Calculated properties

According to DFT (LDA), As2Sb2Se3Te3 (space group P2/m) has a volume of 26.9 Å3/atom.
Measurements on BaTiO3 (R3m) find a volume of 12.83 Å³/atom (diffraction). At the DFT (r2SCAN) level, BaTiO3 (barium titanate) (space group P3m1, No. 156) shows a volume of 13.8 Å3/atom.
According to DFT (r2SCAN), Tl2IrPO8 (space group Cmmm, No. 65) has a volume of 11.8 Å3/atom.
Measurements on TiNi (P21/m) find a volume of 13.68 Å³/atom (diffraction). At the DFT (r2SCAN) level, nitinol austenite shows a volume of 13.3 Å3/atom.
According to DFT-PBEsol, VNbCu2O6 (space group R3, No. 146) (-4.5% uniaxial strain along [0001]) has a volume of 10.1 Å3/atom.
At the DFT-PBEsol level, ZnSc3AsTe4 (space group P1) shows a volume of 32.2 Å3/atom.
According to PET-OMat-S (machine-learned potential), BeMgSe2 (space group I-42d, No. 122) has a volume of 21.7 Å3/atom.
At the rMS-RPBEl level, Al3PAs2 (space group P-3m1) shows a volume of 17.7 Å3/atom.
At the DFT (LDA) level, MgAgAs-type PtTiGe (+0.75% uniaxial strain along [110]) shows a volume of 17.1 Å3/atom.
As measured, C9H11ClN2O (P-1) at ambient pressure has a volume of 10.41 Å³/atom (293 K, diffraction). According to r²SCAN+D3(BJ), C9H11ClN2O (space group P-1, No. 2) (at 2 GPa) has a volume of 8.7 Å3/atom.
According to DFT (r2SCAN), In3YLa2Se6 (space group C2/m, No. 12) has a volume of 30.8 Å3/atom.
At the DFT (r2SCAN) level, SnTe2 (tin ditelluride) (space group Pa-3, No. 205) shows a volume of 36.6 Å3/atom.
According to hybrid DFT (HSE06), Al3ZnAsSe4 (space group P1, No. 1) has a volume of 24.0 Å3/atom.
According to HISS, AgCdTi4 (space group Pmmn, No. 59) has a volume of 17.7 Å3/atom.
At the PET-MAD-S 1.6 (machine-learned potential) level, CuPt5P (space group P4/mmm, No. 123) shows a volume of 14.8 Å3/atom.
According to MACE-MPA-0 (machine-learned potential), TaNbPb2O6 (space group P4/mmm, No. 123) (at 4 GPa) has a volume of 13.6 Å3/atom.